Calculated properties

crystal  symmetry  system  lab value  functional  remark  result
GeSe<sub>3</sub>  P2<sub>1</sub>/m  -  -  optB86b-vdW  -  formation energy per atom -0.08 eV atom⁻¹
Ni<sub>6</sub>Zn<sub>2</sub>B  Fm-3m  -  -  DFT (PBEsol)  -  mean atomic volume 10.6 Å³ per atom
HfTi3  P63/mmc  (10-10) surface  -  r2SCAN+rVV10  -  specific surface energy 2.34 J/m^2
NiV<sub>11</sub>O<sub>18</sub>  P1  -  -  hybrid DFT (HSE06)  -  formation energy per atom -2.66 eV atom⁻¹
Ga<sub>15</sub>Sn<sub>8</sub>NbO<sub>32</sub>  P1  -  -  DFT (r2SCAN)  -  net magnetization 0.00 μB/atom
Ni4Pb3Sn  Pmmn  (103) surface, no spin  -  DFT (r2SCAN)  -  specific surface energy 1.02 J/m^2
SnNbO<sub>4</sub>  C2/c  -  -  DFT (r2SCAN)  -  stabilization energy due to electron self-trapping 0.29 eV; separation between the self-trapped electron level and the bottom of the conduction band 0.93 eV
Sc<sub>16</sub>MgCo<sub>24</sub>Ir<sub>7</sub>  C2/m  -  -  DFT (r2SCAN)  -  formation energy per atom -0.44 eV atom⁻¹
Ca2GeN2  P42/mbc  -  -  DFT (r2SCAN)  -  bulk modulus B 86 GPa
Ti<sub>4</sub>In<sub>3</sub>  I4/mmm  -  -  DFT (r2SCAN)  -  maximum on-site magnetic moment 1.11 μB; J<sub>s</sub> 0.00 T; magnitude of the spin polarization at the Fermi level 0.00 %; min(E<sub>non</sub>-FM) − E<sub>FM</sub> -20 meV per magnetic atom
CaBi<sub>2</sub>Se<sub>4</sub>  R-3m  -  -  r2SCAN+rVV10  -  shear modulus of elasticity 22 GPa; elastic modulus (E) 56 GPa
In31NbTe16Se32  Cm  -  -  r2SCAN+rVV10  the magnetic order is undecided  maximum on-site magnetic moment 1.16 μB; J<sub>s</sub> 0.01 T; min(E<sub>non</sub>-FM) − E<sub>FM</sub> 0.0 meV per magnetic atom
Mg<sub>3</sub>AuGa<sub>3</sub> (110)  C2/m  -  -  DFT (r2SCAN)  -  specific surface energy 0.76 J/m^2
Ti5Rh6Al  Immm  (013) surface  -  DFT (r2SCAN)  -  specific surface energy 2.21 J/m^2
As2Co2Pr  No. 139  (102) face  -  DFT (r2SCAN)  -  vacuum work function 4.23 eV
Sr<sub>3</sub>Au<sub>4</sub>Si<sub>4</sub>  Immm  neutral vacancy on the Sr sublattice  -  DFT (r2SCAN)  -  ΔM<sub>tot</sub> per vacancy 0.00 μB
Cr<sub>2</sub>B  Fddd  -  -  DFT (r2SCAN)  -  net magnetization 0.00 μB/atom
Ti<sub>4</sub>ZnGe<sub>7</sub> (001)  I-4m2  -  -  DFT (r2SCAN)  -  specific surface energy 1.26 J/m^2
BaIn<sub>2</sub>O<sub>4</sub>  Pnma  -  -  DFT (r2SCAN)  -  bulk modulus B 139 GPa
Tm3N2  P-3m1  (10-11) surface  -  r2SCAN+D4  -  specific surface energy 1.54 J/m^2
AcIr2Zn4  P42/mnm  (310) surface  -  DFT (r2SCAN)  -  specific surface energy 1.27 J/m^2
Mo<sub>13</sub>O<sub>33</sub>  C2  -  -  hybrid DFT (HSE06)  -  calculated E<sub>gap</sub> 0.00 eV
CuSbSe  Pmn2<sub>1</sub>  -  -  DFT (r2SCAN)  -  net magnetization 0.00 μB/atom
YMoN<sub>3</sub>  Pna2<sub>1</sub>  -  -  DFT (r2SCAN)  -  shear modulus of elasticity 75 GPa; elastic modulus (E) 195 GPa
TaV2  P63/mmc  -  TaV2 (Fd-3m): volume = 15.29 Å³/atom (diffraction)  DFT (r2SCAN)  -  mean atomic volume 14.9 Å³ per atom
Ba2InI  Cmcm  neutral I vacancy, I-rich  -  r2SCAN+rVV10  -  energy of formation 3.32 eV
Ni5Cu6  C2/m  -  -  DFT (r2SCAN)  -  density ρ 9.31 g cm⁻³; ΔE vs. competing phases 50 meV per atom; atomization energy per atom 4.19 eV atom⁻¹; Fermi-level density of states 0.82 per eV per atom
Ti<sub>3</sub>CN<sub>2</sub>  P-3m1  -  -  DFT (r2SCAN)  -  density ρ 5.24 g cm⁻³; ΔE vs. competing phases 11 meV per atom; atomization energy per atom 6.85 eV atom⁻¹; Fermi-level density of states 0.37 per eV per atom
Zr<sub>3</sub>Mn<sub>4</sub>Ge<sub>4</sub>  Immm  -  -  DFT (r2SCAN)  -  maximum on-site magnetic moment 3.29 μB; J<sub>s</sub> 0.00 T; magnitude of the spin polarization at the Fermi level 0.00 %; min(E<sub>non</sub>-FM) − E<sub>FM</sub> -79 meV per magnetic atom
TaMnSi  P-62m  -  -  DFT (r2SCAN)  -  shear modulus of elasticity 112 GPa; elastic modulus (E) 275 GPa
Ga28Al3SbO48  P1  -  -  r2SCANh  -  calculated E<sub>gap</sub> 2.00 eV
TiP-type HfP (20-23)  -  -  -  DFT (r2SCAN)  -  specific surface energy 1.74 J/m^2